Calculations on cubic PtLu₂Si [Fm3̄m] with r²SCAN yield a solar-weighted absorptance of a planar surface of 42 %, a −ε1/ε2 at 633 nm of 0.25, a reflectance at 633 nm of 51 %, a visible light transmission (VLT) at 10 nm film thickness of 37 %, a reflectance difference between polarizations at 633 nm of 0 points and a principal plasma energy ratio ħω_p,mid/ħω_p,max of 1. Calculations on orthorhombic NiY [Cmcm] with r²SCAN yield a room-temperature resistivity of 25.1 uOhm cm. Calculations on orthorhombic LaTlBrCl₃ [Pmc2₁] with r²SCAN+rVV10 yield a lowest optical phonon frequency of 29 cm-1 and a highest vibrational frequency of 256 cm-1. With r²SCAN+rVV10, we obtain for tetragonal Au₂LiP [I4₁/amd] a volumetric mass density of 9.10 g/cc, a formation energy with respect to competing phases of -24 meV per atom and a cohesive energy (E_coh) of 3.59 eV/atom. With r²SCAN+rVV10, we obtain for La2SbCl2 [P-3m1] an atomic volume of 30.1 Å³/atom. Calculations on LiAgTe [P63mc] with r²SCAN+rVV10 yield a volumetric mass density of 5.92 g/cc, a formation energy with respect to competing phases of 49 meV per atom and a cohesive energy (E_coh) of 3.01 eV/atom. Calculations on monoclinic Ac₂O₆C₄ [C2/m] with r²SCAN+rVV10 yield a formation energy per atom of -1.96 eV/atom. With the Bethe-Salpeter equation (on r²SCAN's bands), we obtain for hexagonal Na₂O₂ [P6₃/mmc] a S1 exciton binding energy (BSE) of 2.405 eV, an energy separation from S1 to the first bright excitonic state of 0.000 meV, a total oscillator strength density of the lowest-lying bright exciton of 0.17 per nm³ and an exciton singlet–triplet splitting of 1077.6 meV. With HSE, we obtain for HgNbO3 [C2/m] a net spin moment of 0.00 μB per atom. With r²SCAN, we obtain for cubic RhRuTi₆ [Pm3̄] (remark: the magnetic order is undecided) a highest magnetic moment on any atom of 0.31 Bohr magnetons, a saturation magnetic polarisation Js of 0.06 T, an absolute value of the spin polarization at EF of 1 % and an energy of the lowest non-ferromagnetic order relative to the ferromagnetic state of -3.3 meV per magnetic atom. With r²SCAN, we obtain for tetragonal Zr₂CN [P4/mmm] a 300 K resistivity of 8-nm-wide square nanowires calculated with the r²SCAN functional of 20.4 uOhm cm. With HSE, we obtain for hexagonal CuSeCN [P6₃mc] a calculated direct band gap of 3.13 eV. With DD-r²SCANH with spin-orbit coupling, we obtain for TeO2 [Pna21] a calculated Eg of 5.46 eV. When TeO2 (P41212) is measured, the band gap is 3.58 eV (powder, 295 K, diffuse reflectance). Calculations on orthorhombic SrNaP [Pnma] with r²SCAN yield a net spin moment of 0.00 μB per atom. Calculations on tetragonal La₂BaS₄ [I4̄2d] with r²SCAN+rVV10 yield a volumetric mass density of 5.09 g/cc, a formation energy with respect to competing phases of -12 meV per atom and a cohesive energy (E_coh) of 5.81 eV/atom. Experimentally, La2BaS4 (Th3P4 type, I-43d) has a density of 5.09 g/cm³ (X-ray density). With r²SCAN, we obtain for rhombohedral GdLiS₂ [R3̄m] a net spin moment of 0.00 μB per atom. With r²SCAN, we obtain for MgNbB4 [Immm] an atomic volume of 9.3 Å³/atom. Calculations on trigonal BaGeTeO₆ [P312] with r²SCAN yield a volumetric mass density of 5.44 g/cc, a formation energy with respect to competing phases of -55 meV per atom and a cohesive energy (E_coh) of 4.76 eV/atom. Calculations on monoclinic HfSc₂Se₄ [P2/c] with r²SCAN+rVV10 yield an atomic volume of 22.1 Å³/atom. With r²SCAN+rVV10, averaged at 300 K, we obtain for orthorhombic SnRbBr₃ [Pmc2₁] a direction-averaged hole mass of 0.27 m0. Calculations on NaAgBr2 [R-3m] with HSE yield a calculated Eg of 3.52 eV. Calculations on rhombohedral Pb₂SrAs₂ [R3̄m] (species: O2) with rev-vdW-DF2 yield an energy released on O₂ uptake of 6.33 eV per molecule and an O₂ uptake by weight in the first reaction step of 2.5 %. Calculations on K2AuP [Cmcm] with HSE06 with spin-orbit coupling yield a difference between the direct and fundamental band gaps (HSE06+SOC) of 0.00 eV and a HSE06 band gap reduction due to spin-orbit coupling of 0.09 eV. With r²SCAN, of the electrons alone, at long wavelengths, we obtain for monoclinic NaMoO₆P [P2₁/c] an index of refraction of 1.795 and a birefringence Δn of 0.134.